Within r²SCAN, the (001) facet of CuV$_6$O$_{15}$ [No. 2] (Cu termination above 2 O, half a layer of O and 2 O) is found to have a workfunction of 5.8 eV.

Within r²SCAN, the (001) facet of L10 MnGa (Mn termination above Ga) is found to have a workfunction of 3.9 eV.

Within r²SCAN, the (110) facet of ZrCrSi$_2$ [No. 55] (2 Si termination above 2 Zr) is found to have a workfunction of 3.9 eV.

Within r²SCAN, the (10$\bar{1}$1) facet of BaMo$_2$(PO$_4$)$_3$ [No. 167] (O termination above Mo) is found to have a workfunction of 5.2 eV.

The (101) surface of Fe2MnGa [I4/mmm] (ending in half a plane of Mn over Fe) was studied in r²SCAN, where its workfunction equals 3.8 eV.

Within r²SCAN, the (110) facet of iridium triarsenide [No. 204] (half a layer of As termination above 2 As) is found to have a workfunction of 4.9 eV.

Within r²SCAN, the (110) facet of marcasite-type ruthenium dinitride (N termination above N) is found to have a workfunction of 5.0 eV.

Within r²SCAN, the (100) facet of perovskite SrIrO$_3$ [No. 62] (half a layer of Ir$_2$O$_2$ termination above Sr, 2 O, 2 O, Sr and Ir$_2$O$_2$) is found to have a workfunction of 3.9 eV. In the lab, SrIrO3 (orthorhombic perovskite, Pnma) shows a work function of 5.3 eV (film, XPS secondary electron cut-off).

Within r²SCAN, the (010) facet of Li$_2$Nd$_2$Ge$_3$ [No. 63] (half a layer of Nd termination above 2 Ge) is found to have a workfunction of 2.1 eV.

The (111) facet of HfRuIrGa [No. 216] (half a layer of Ru termination above Ga) was studied in r²SCAN, where its workfunction equals 4.7 eV.

Within r²SCAN+rVV10, the (103) facet of ordered Mg$_{0.2}$Hg$_{0.8}$Se [No. 119] (Se termination above Hg and Se) is found to have a workfunction of 6.3 eV.

Within r²SCAN, the (11$\bar{2}$0) facet of Ca$_3$BiO$_6$ [No. 148] (O termination above Ca) is found to have a workfunction of 5.5 eV.